Within r²SCAN, a 2D slab of graphite (carbon) (space group P6_3/mmc) (1L) is found to have an electron work function of 4.30 eV. Experimentally, C (single-layer graphene, P63/mmc) has a work function of 4.57 eV (monolayer).
Within SCAN, a (010)-oriented surface of rhodium silicide (RhSi) (space group P2_1/c) (thickness t = 9.2 Å) is found to have an electron work function of 4.63 eV.
Within GGA-PBEsol, a film, in (001) orientation, of Ta3GeSi5 (t_film ≈ 13 Å, surface ∥ parent {0001}_hex, Ga replacing the outermost Si) is found to have an electron work function of 4.18 eV.
A film, in (001) orientation, of PdAu2 (approximately 12 Å thick, with Ag on the outermost Au sites) was studied in revPBE, where its electron work function equals 4.13 eV.
the AlNbN2(11-20) surface (space group R-3m) (thickness t = 7.2 Å) was studied in GGA-PBEsol, where its electron work function equals 3.78 eV.
Within RPBE+SOC, a film, in (11-20) orientation, of rhodium (Rh) (approximately 8 Å thick, with Pd on the outermost Rh sites) is found to have an electron work function of 4.56 eV.
Within GGA-PBEsol, the HfZr2N3(100) surface (space group C2/m) (thickness t = 20.6 Å) is found to have an electron work function of 2.49 eV.
the MnP-type platinum monogermanide(100) surface (space group Pnma) (thickness t = 5.7 Å) was studied in GGA-PBEsol, where its electron work function equals 5.03 eV.
Within LDA, the KHg2(110) surface (space group Imma) (thickness t = 8.6 Å) is found to have an electron work function of 3.11 eV.
the NaIn2(10-11) surface (space group P6/mmm) (thickness t = 5.5 Å) was studied in GGA-PBE, where its electron work function equals 3.34 eV.
Within GGA-PBE, the alpha-tantalum(111) surface (thickness t = 4.7 Å) is found to have an electron work function of 3.71 eV. Experiment gives it a work function of 4 eV (single crystal, (111) face, linear temperature fit extrapolated to 0 K, thermionic emission).
Within LDA, the (10-10) surface of NiAs-type CrTe (space group P63/mmc) (10.5 Å film) is found to have an electron work function of 4.66 eV.